Q: What does DFT (PBE) give for the (10-10) surface of AlTa [R-3m, No. 166] (slab thickness = 4.2 Å)?
A: The electronic density of states near the Fermi level (within about 0.2 eV) is 0.767 states/eV per atom.

Q: What does DFT (PBE) give for a (001) film of BaLa2HfO6 (about 9 Å thick (on the ordered crystal's own axes), with Sc for the outermost La)?
A: The E_vac − E_CBM is 2.17 eV.

Task: estimate the r2SCAN+D3(BJ)-ATM result for Al2GaInN4 [I-4, No. 82].
Answer: computed Eg (direct) 2.593 eV

Q: What does DFT (PBE) give for the (100) surface of Pb5Se3Te2 [C2/m, No. 12] (slab thickness = 6.5 Å)?
A: The surface energy per unit area is 0.37 J m-2.

Q: What does PBE0 give for CdTe [P3m1, No. 156]?
A: The computed maximum bandgap in the neighbourhood of the Fermi energy is 2.399 eV and the computed electronic gap between occupied and empty levels is 2.399 eV.
As measured, CdTe (zincblende, F-43m) has a band gap of 1.56 eV (300 K).

Task: estimate the DFT (PBE) result for a Ga dopant on an Al site in α-AlNaO2 [R-3m, No. 166] (on 1 of 16 sublattice sites).
Answer: computed maximum bandgap in the neighbourhood of the Fermi energy 4.866 eV and computed electronic gap between occupied and empty levels 4.866 eV

Task: estimate the HSEsol result for neutral Se on the S site in MoSSe [P-6m2, No. 187] (24-atom supercell).
Answer: computed maximum bandgap in the neighbourhood of the Fermi energy 1.176 eV and computed electronic gap between occupied and empty levels 1.176 eV
Experimentally, MoSSe (P3m1) has a band gap of 1.96 eV (film, 1 layer, 13 K, scanning tunnelling spectroscopy).

Q: What does DFT (PBEsol) give for Mn substituting for Fe (next to 4 Co, 4 Ni and 4 Pd) in Fe3CoPd4Ni4 [Pmm2] (8.33% Mn)?
A: The unit cell dimension a is 3.630 Å, the unit-cell edge length b is 3.636 Å, the length of lattice vector c is 11.10 Å, the average nearest-neighbor distance at the 12-coordinate dopant site is 2.583 Å and the change in average atomic volume is 0.317 %.

Q: What does DFT (PBE) give for the (11-20) surface of GeSi2C2Sn [P3m1, No. 156] (slab thickness = 5.2 Å)?
A: The electronic density of states near the Fermi level (within about 0.2 eV) is 0.313 states/eV per atom.

Q: What does DFT-LDA give for MgNa4Te2BrCl [I4mm, No. 107]?
A: The mh* (harmonic average over directions) is 0.505 mₑ and the highest Gamma-point phonon wavenumber of the calculated cell is 293.3 cm-1.

Task: estimate the GFN1-xTB (tight binding) result for a neutral Se monovacancy (site 3 of 4) in W3NbS4Se4 [P3m1, No. 156] (36-atom supercell).
Answer: electronic density of states near the Fermi level (within about 0.4 eV) 0.295 states/eV per atom

Q: What does revTPSS give for a Sb dopant on a S site in sulvanite TaCu3S4 (on 1 of 16 sublattice sites) (remark: doubtful)?
A: The net spin magnetic moment per cell is 0.484 μB and the maximum atom-resolved spin moment is 0.063 μB.

Q: What does DFT (PBE) give for Cu2Al3 [P-3m1] (under +1.6% of biaxial strain in the (0001) plane)?
A: The unit cell dimension a is 4.209 Å and the length of lattice vector c is 5.002 Å.
Experimentally, unstrained Cu2Al3 (τ3, P-3m1) has a = 4.106, c = 5.094 Å.

Q: What does DFT (PBEsol) give for Nb3Ti2HfCN5 [Cm, No. 8] (remark: doubtful: the cell and its end members may not have kept one structure)?
A: The energy of mixing ΔE_mix (reference states: HfTi2Nb3N6 and HfTi2Nb3C6, both in space group C2/m) is -24.76 meV/atom.

Task: estimate the DFT (PBEsol) result for the (10-10) surface of HfN [P63/mmc, No. 194] (slab thickness = 10.8 Å).
Answer: N(EF) 0.398 states/eV per atom

Task: estimate the DFT (PBE) result for the (010) surface of In8CuAu [C222, No. 21] (slab thickness = 11.9 Å).
Answer: computed energy gap 0.00 eV

Q: What does DFT (PBEsol) give for a neutral Co monovacancy in Al2CoIr [P4/mmm, No. 123] (32-atom supercell)?
A: The average nearest-neighbor outward relaxation at the defect site is -0.049 Å and the maximum change in position of a host atom is 0.049 Å.

Task: estimate the r2SCAN+D3(BJ)-ATM result for a neutral Pt monovacancy (site 5 of 5) in Pt5PdGeSi5 [P4mm, No. 99] (48-atom cell, μi = μi(pure element)) (remark: doubtful: it includes the strain energy of another functional's geometry).
Answer: formation energy E_f 2.41 eV

Q: What does DFT (PBEsol) give for neutral Pd on the Au site in AuPd2 [Immm, No. 71] (Au-rich case, periodic cell with 27 atoms)?
A: The formation energy E_f is 0.24 eV.

Task: estimate the DFT (PBE) result for neutral Te on the S site in HfWS2Te2 [P-6m2, No. 187] (24-atom cell, μi = μi(pure element)) (remark: doubtful: it includes the strain energy of another functional's geometry).
Answer: formation energy E_f 1.44 eV

Task: estimate the DFT-LDA result for a P dopant on a C site (3-fold site) in SnSi2CGe2 [P1, No. 1] (on 1 of 6 sublattice sites) (remark: doubtful: it includes the strain energy of another functional's geometry).
Answer: ΔE_sub -2.66 eV

Q: What does MACE-MPA-0 (machine-learned potential) give for a neutral Si interstitial in SiO2 [C2, No. 5] (O-rich case, periodic cell with 24 atoms)?
A: The formation energy E_f is 11.72 eV.

Q: What does PET-OMat-S (machine-learned potential) give for Hf3N4 [I-43d, No. 220]?
A: The V/N is 15.5 Å^3/atom.

Task: estimate the SevenNet-l3i5 (machine-learned potential) result for Ta2ZrSi9C12 [P31m, No. 157].
Answer: E_form -0.13 eV atom⁻¹